Compound, Space group, System, Theory, Remark, Net moment [μB/atom], lab value
Heusler MnRu2Si, -, -, DFT (PBEsol), not the ground state, 0.75, -
NaBe3CoF9, Cc, -, DFT (r2SCAN), -, 0.21, -
CdNi3O4, "Pm-3m, No. 221", -, DFT (PBE), doubtful, 0.74, -
CrCuSeTe, "P3m1, No. 156", under uniaxial strain of +0.8% in the [0001] direction, DFT (PBEsol), -, 0.76, -
ScNiSb, "F-43m, No. 216", in the unit cell of LuNiSb, DFT (PBEsol), -, 0.00, -
cubic FeBiO3, -, -, DFT (PBEsol), -, 0.54, "FeBiO3 (perovskite): saturation moment per atom 0.01 μB (in a saturating field, 5 K, weak ferromagnetism of canted antiferromagnet, epitaxial film, SQUID magnetometry)"
Cr2AlNbSe6, R3, +0.75% biaxial strain in the (0001) plane, DFT (r2SCAN), -, 0.40, -
Ni3Pt2Mn, P4/mmm, -, LAK, -, 1.17, -
β-Co, -, -, DFT (PBEsol), -, 1.61, "saturation moment per atom 1.7 μB (fcc, approximate value)"
inverse Heusler Fe2NiSi, -, at 10 GPa, DFT (PBEsol), -, 1.07, "Fe2NiSi (inverse Heusler, Hg2CuTi type, F-43m) at ambient pressure: saturation moment per atom 1.025 μB (SQUID magnetometry)"
MgNi2O4, Fddd, -, SCAN, not the ground state, 0.00, -
double perovskite Ba2NdNbO6, -, -, DFT (PBEsol), -, 0.30, -
BiVS4, P-6m2, +1.6% uniaxial strain along [11-20], DFT (LDA), -, 0.10, -
GdY2N3, "P-3m1, No. 164", -, DFT (LDA), -, 1.17, -
V2Se2Te, "R3m, No. 160", -, LAK, -, 0.81, -
L21 MnNi2Sn, -, under uniaxial strain of +2% in the [110] direction, DFT (PBEsol), -, 0.99, unstrained MnNi2Sn (Fm-3m): saturation moment per atom 1.002 μB (low-temperature magnetization)
Mn2Cu3Ni3, "P4mm, No. 99", -, DFT (LDA), -, 1.11, -
DySnPBr, "R3m, No. 160", -, r2SCAN+rVV10, -, 1.06, -
Ti3VO8, "P-4m2, No. 115", under uniaxial strain of -1.6% in the [001] direction, DFT (PBE), -, 0.08, -
BiRuFe2O6, "R3, No. 146", at 5 GPa, DFT (r2SCAN), not the ground state, 0.70, -
Sr5V3Mn2O15, "P-3m1, No. 164", -, DFT (r2SCAN), -, 0.36, -
Ni6GaAl, "P4/mmm, No. 123", at 1.5 GPa, PW91, -, 0.18, -
HfVO4, "Cmmm, No. 65", at 8 GPa, DFT (r2SCAN), -, 0.17, -
rutile VO2, -, "(001) biaxial strain, ε = +2.4%", revTPSS, -, 0.33, -